- NaN3 [C2/m]: PET-OMat-S (machine-learned potential) mean atomic volume 15.1 A^3/atom
- α-LiAlO2 [R-3m], at 1.5 GPa: PBEsol mean atomic volume 8.0 A^3/atom [measured: LiAlO2 (P41212) at ambient pressure: volume = 10.52 Å³/atom (diffraction)]
- Au [Fm-3m], -2% biaxial strain in the (001) plane: PW91 mean atomic volume 17.9 A^3/atom [measured: unstrained Au (Fm-3m): volume = 16.88 Å³/atom (293 K, diffraction)]
- zinc blende aluminum monophosphide [No. 216]: PET-MAD-S 1.6 (machine-learned potential) mean atomic volume 20.5 A^3/atom
- B1 barium monotelluride, under 2 GPa: SCAN mean atomic volume 41.5 A^3/atom [measured: BaTe (Fm-3m) at ambient pressure: volume = 42.62 Å³/atom (diffraction)]
- NiZn3 [P4/mmm]: LDA mean atomic volume 12.3 A^3/atom
- δ-Pd2Al3 [No. 164]: rev-vdW-DF2 mean atomic volume 16.2 A^3/atom
- CaCd2P2 [No. 164]: LDA mean atomic volume 20.9 A^3/atom [measured: volume = 22.28 Å³/atom (diffraction)]
- pyrite-type gold diantimonide: LDA mean atomic volume 24.8 A^3/atom [measured: volume = 24.60 Å³/atom (diffraction)]
- aluminium nitride, uniaxially strained by +2% along [11-20]: PBE mean atomic volume 10.7 A^3/atom [measured: unstrained AlN (P63mc): volume = 10.43 Å³/atom (diffraction)]
- ZnO [F-43m], +0.75% biaxial strain in the (001) plane: PBEsol mean atomic volume 11.9 A^3/atom [measured: unstrained ZnO (P63mc): volume = 11.90 Å³/atom (298 K, diffraction)]
- CsK3F4 [Pm-3m]: PBE+D3(BJ) mean atomic volume 22.0 A^3/atom
- NaAlSi [P4/nmm]: LDA mean atomic volume 19.8 A^3/atom [measured: volume = 21.03 Å³/atom (diffraction)]
- TiWC [P3m1]: r2SCAN mean atomic volume 12.5 A^3/atom
- GeSi3 [P3m1]: LDA mean atomic volume 20.0 A^3/atom
- B2NP [No. 8]: PBE+D3 mean atomic volume 9.7 A^3/atom